{"compound": "L12 Pd3Sn", "method": "PBEsol+DMFT", "max. long-lived d moment (PM state) [Bohr magnetons]": 0.000, "largest unscreened (instantaneous) d-shell local moment [Bohr magnetons]": 0.673, "quasiparticle mass enhancement": 1.026}
{"compound": "In2S2Te", "space_group": "R3m, no. 160", "method": "LDA", "remark": "without LO-TO splitting", "top zone-centre optical mode [1/cm]": 267}
{"compound": "LaMnSbO6", "space_group": "P312", "system": "-3% biaxial strain in the (10-10) plane, other dimensions held", "method": "PBEsol", "max. atomic spin moment m_s [Bohr magnetons]": 2.464, "elastic strain energy [meV per atom]": 25.12, "average of the two in-plane principal stresses (tension taken as positive) [GPa]": -10.88}
{"compound": "tetragonal scheelite BiVO4", "space_group": "I41/a", "system": "+1% biaxial strain in the (001) plane", "experiment": "unstrained BiVO4 (monoclinic scheelite (clinobisvanite), C2/c): highest zone-centre phonon 826 cm⁻¹ (powder, Raman spectroscopy)", "method": "r2SCAN", "remark": "without LO-TO splitting", "top zone-centre optical mode [1/cm]": 818}
{"compound": "Ti2Al", "space_group": "I4/mmm", "method": "revTPSS", "formation energy per atom [eV/atom]": -0.3}
{"compound": "ZrSi2O6", "space_group": "P-31m, no. 162", "method": "revPBE0", "computed smallest direct gap [eV]": 6.492}
{"compound": "PtS2", "space_group": "P63mc, no. 186", "system": "(0001) biaxial strain, ε = +1.6%", "method": "r²SCANh", "computed smallest direct gap [eV]": 1.716}
{"compound": "Nb4GaSi", "space_group": "I422, no. 97", "method": "MACE-MPA-0 (machine-learned potential)", "G_Hill [GPa]": 94.82, "Young's modulus E in the Hill approximation [GPa]": 249.0, "second-order elastic constant C11 [GPa]": 325.8, "second-order elastic constant C12 [GPa]": 183.5, "second-order elastic constant C13 [GPa]": 173.0, "second-order elastic constant C33 [GPa]": 293.6}
{"compound": "KCdSbBrCl5", "space_group": "P1", "method": "PBEsol", "⟨ε_∞⟩": 3.389, "directionally averaged long-wavelength refractive index": 1.841}
{"compound": "Al2AsSb", "space_group": "R3m", "system": "+1% uniaxial strain along [0001]", "method": "r2SCAN", "volume per atom [Å3/atom]": 26}
{"compound": "rock-salt GaAs", "space_group": "Fm-3m", "experiment": "GaAs (F-43m): highest zone-centre phonon 269 cm⁻¹ (far-infrared ellipsometry)", "method": "GFN1-xTB (tight binding)", "remark": "without LO-TO splitting", "top zone-centre optical mode [1/cm]": 106}
{"compound": "CoN", "space_group": "F-43m", "system": "-3% uniaxial strain along [110]", "method": "PET-OMAD-S (machine-learned potential)", "volume per atom [Å3/atom]": 9}
{"compound": "ordered Al0.75Ga0.25O", "space_group": "P1, no. 1", "method": "PBEsol", "lowest zone-center optical phonon frequency (negative if imaginary) [1/cm]": 138.9, "⟨ε_∞⟩": 4.277, "directionally averaged long-wavelength refractive index": 2.068}
{"compound": "ordered ZnS0.2Te0.8", "space_group": "I-4m2, no. 119", "method": "Stillinger-Weber (force field)", "remark": "without LO-TO splitting", "top zone-centre optical mode [1/cm]": 406}
{"compound": "CaSc2In3", "space_group": "P4/mmm, no. 123", "method": "HSE06", "N(E) within ~0.2 eV of E_F [states/eV per atom]": 0.467}
{"compound": "TiZnAl", "space_group": "Immm, no. 71", "method": "PBEsol", "volume per atom [Å3/atom]": 15}